We ran DFT (r2SCAN) on 211 MAX phase vanadium aluminum carbide and found that its ΔH_f is -0.6 eV atom⁻¹. Measurements on V2AlC (P63/mmc) find a formation enthalpy of -188 kJ/mol (give or take 0.037, at 298 K, from a reaction's equilibrium temperature).
We ran DFT (r2SCAN) on NeRh4P12 (Im-3) and found that its ΔH_f is -0.6 eV atom⁻¹.
We ran DFT (r2SCAN) on LuPd2Au (P4/mmm) and found that its ΔH_f is -0.9 eV atom⁻¹.
We ran DFT (r2SCAN) on GaAsO4 (I-42m) and found that its ΔH_f is -1.5 eV atom⁻¹. When GaAsO4 (P3121) is measured, the formation enthalpy is -240.6 kcal/mol, or -1.739 eV/atom (298 K).
We ran r2SCAN+rVV10 on Nb5B8S2 (P-3m1) and found that its ΔH_f is -0.9 eV atom⁻¹.
We ran r2SCAN+rVV10 on Ti(SeO3)2 (P-3) and found that its ΔH_f is -1.6 eV atom⁻¹.
When Ca2OsH6 (Fm-3m) is calculated with DFT (r2SCAN), the ΔH_f is -0.7 eV atom⁻¹.
We ran DFT (r2SCAN) on MoZn9 (R3m) and found that its ΔH_f is 0.0 eV atom⁻¹.
We ran DFT-PBEsol on BaBe2SiP (I4mm) and found that its ΔH_f is -0.4 eV atom⁻¹.
When Mg2TaN3 (Cmc21) is calculated with DFT (r2SCAN), the ΔH_f is -1.3 eV atom⁻¹.
When BaPd2AuP (P4/nmm) is calculated with DFT (r2SCAN), the ΔH_f is -0.8 eV atom⁻¹.
When Cs2PbSF2 (Pmn21) is calculated with DFT (r2SCAN), the ΔH_f is -2.1 eV atom⁻¹.
When YGaO3 (R3c) is calculated with DFT (r2SCAN), the ΔH_f is -2.9 eV atom⁻¹.
We ran DFT (r2SCAN) on Sc2TlC (R-3m) and found that its ΔH_f is -0.6 eV atom⁻¹.
When Ir4GaGe3 (Pm) is calculated with DFT (r2SCAN), the ΔH_f is -0.3 eV atom⁻¹.
We ran vdW-DF-cx on rhombohedral GeSe (R3m) and found that its ΔH_f is -0.3 eV atom⁻¹. Experiment gives GeSe (Pnma) a formation enthalpy of -50.3 kJ/mol (298.15 K, fluorine combustion calorimetry).